Simulation summary

With r2SCAN, we obtain for PbFeO4B [Pnma, #62] an atomic volume of 12.6 A^3/atom. As measured, PbFeO4B (Pnma) has a volume of 12.43 Å³/atom (diffraction).
Calculations on Fe14Y2B [P42/mnm, #136] with r2SCAN+rVV10 yield an atomic volume of 13.3 A^3/atom. In experiments on it, the volume is 13.54 Å³/atom (diffraction).
With HSE06, we obtain for beryllonite (BeNaPO4) a calculated direct gap Eg^dir of 7.59 eV.
Calculations on half-Heusler BiPdEr with LDA yield an enthalpy of formation of -1.00 eV/atom.
With HSE06, we obtain for Tl3AsS4 [Pnma] (on the r2SCAN+rVV10 structure) a calculated direct gap Eg^dir of 2.22 eV. Experiment gives it a band gap of 1.8 eV.
Calculations on δ′-LiAl3 [Pm-3m] with r2SCAN yield a binding energy per atom relative to free atoms of 3.18 eV/atom.
Calculations on layered perovskite Ti2Nd2O7 with r2SCAN+D3 yield a lattice constant a of 7.659 Å, a b of 5.470 Å, a unit cell dimension c of 13.038 Å and an angle β between lattice vectors a and c of 98.52 °. In the lab, it shows a = 7.675, b = 5.466, c = 13.005 Å (monoclinic layered perovskite, ceramic, X-ray diffraction, on the paper's own axes).
With vdW-DF2, we obtain for half-Heusler ZrCoSb [F-43m] a vL of 5.11 km s⁻¹, a shear-wave speed of 2.90 km s⁻¹ and a Debye temperature TD of 351 K. When it is measured, the longitudinal speed of sound is 5.488 km/s (half-Heusler, ceramic), the transverse speed of sound is 3.192 km/s and the Debye temperature is 399 K (from elastic constants, from measured speeds of sound).
With vdW-DF3-opt2, we obtain for magnetite (Fe3O4) [Fd-3m] an atomic volume of 10.3 A^3/atom. In the lab, it shows a volume of 10.56 Å³/atom (diffraction).
Calculations on orthorhombic Sb2Se3 [Pnma, #62] with PBEsol (remark: of the electrons alone, at long wavelengths) yield a refr. index of 4.63 and a n_max − n_min of 1.19. Measurements on it find a refractive index of 4.05 (at 1550 nm, crystalline state, ellipsometry).
Calculations on triphylite (FeLiPO4) with vdW-DF-cx yield a lattice constant a of 10.232 Å, a b of 5.997 Å and a unit cell dimension c of 4.689 Å. Experimentally, it has a = 10.322, b = 6.003, c = 4.686 Å (olivine, Pnma setting, powder XRD refinement, on the paper's own axes).
With PBE, we obtain for V2FeO4 [Fd-3m, #227] a Fe spin moment of 3.11 Bohr magnetons and a V spin moment of 1.49 Bohr magnetons. Measurements on it find an ordered moment of 0.85 μB (spinel, for V).